With MS2, we obtain for HfZrVN3 (space group P3m1) (remark: doubtful) a calculated band gap of 0.00 eV. As measured, As2Te3 (C2/m) has a band gap of 0.43 eV. Calculations on As2Te3 (space group C2/m) with DFT (LDA) yield a calculated band gap of 0.16 eV. Calculations on WGe3O8 (space group C2) (on the lattice of WSi3O8) with DFT (r2SCAN) yield a calculated band gap of 1.14 eV. With GW (G₀W₀@PBE), we obtain for GeC7 (space group P-43m) a calculated band gap of 3.49 eV. With PBE0, we obtain for Hg3SSeTe (space group P3m1) (+1.6% biaxial strain in the (0001) plane) (remark: doubtful: the k-mesh, or the interpolation on it, may be too coarse) a calculated band gap of 0.66 eV. Calculations on ScIn2GaN4 (space group P3m1) (at 5 GPa) with hybrid DFT (HSE06) yield a calculated band gap of 1.97 eV. With DFT-PBE, we obtain for alpha-cristobalite-like CO2 (space group P4_12_12) (+1.5% uniaxial strain along [001]) a calculated band gap of 6.54 eV. In experiments on GaP0.75As0.25 (alloy, F-43m), the band gap is 2.12 eV (300 K, indirect, single-crystal epitaxial film, optical measurement). With HSE06@PBE, we obtain for Ga4P3As (space group Cm) a calculated band gap of 2.20 eV. Experimentally, SiO2 (amorphous, fused silica) at ambient pressure has a band gap of 9.0 eV (298 K). With hybrid DFT (HSE06), we obtain for high cristobalite (SiO2) (at 1.5 GPa) a calculated band gap of 7.14 eV. Calculations on Ba3Sn2 (space group P4_32_12) with DFT (r2SCAN) (remark: doubtful: the k-points may have missed a band edge, or a crossing of bands) yield a calculated band gap of 0.65 eV. With DFT (LDA), we obtain for CoV2RuO6 (space group R3) (+2% biaxial strain in the (0001) plane) a calculated band gap of 0.00 eV. With PW91, we obtain for Ba3ZrTi2O9 (space group Cmmm) (+1.6% uniaxial strain along [100], other dimensions held) a calculated band gap of 1.90 eV. With HSE06@PBE, we obtain for Na3ClI2 (space group P-3m1) (+1.5% biaxial strain in the (0001) plane) a calculated band gap of 4.23 eV. Calculations on ZnInAlO4 (space group Imma) (+1.12% shear strain between [100] and [001]) with DFT (r2SCAN) yield a calculated band gap of 2.77 eV. Calculations on Ba3GeO4 (space group Pm-3m) with DFT-PBEsol yield a calculated band gap of 1.45 eV. With DFT (r2SCAN), we obtain for MoWO6 (space group Amm2) (+1.6% biaxial strain in the (001) plane, other dimensions held) a calculated band gap of 1.56 eV. Calculations on NbBi2O6 (space group Pbca) with DFT (r2SCAN) yield a calculated band gap of 0.00 eV. Experiment gives GaP (P63mc) a band gap of 2.19 eV (nanostructure, film, 10 K, photoluminescence excitation). With HSE06@PBE, we obtain for wurtzite GaP (space group P6_3mc) (+1.5% biaxial strain in the (0001) plane) a calculated band gap of 1.86 eV. Calculations on Ti2VTa2C5 (space group R-3m) (+1.5% biaxial strain in the (0001) plane, other dimensions held) with DFT-PBE yield a calculated band gap of 0.00 eV. As measured, CoSbS (pararammelsbergite type, Pbca) at ambient pressure has a band gap of 0.5 eV (thermal gap, from data above 600 K, resistivity vs temperature). Calculations on costibite CoSbS (space group Pmn21) (at 2.5 GPa) with DFT (LDA) yield a calculated band gap of 0.00 eV. Calculations on NaGaSi2O6 (space group C2/c) (+2.25% uniaxial strain along [010]) with HSE06@PBE yield a calculated band gap of 5.84 eV. With WC, we obtain for FeIr3 (space group Pm-3m) (remark: not the ground state) a calculated band gap of 0.00 eV. Experiment gives BN (P-6m2) an optical gap of 6.04 eV (deep-UV cryogenic micro-photoluminescence of the exciton). With GW (G₀W₀@PBE), we obtain for BN (space group P-6m2) a calculated band gap of 5.97 eV. Calculations on NaSeH (space group Pbcm) with RPBE yield a calculated band gap of 2.34 eV.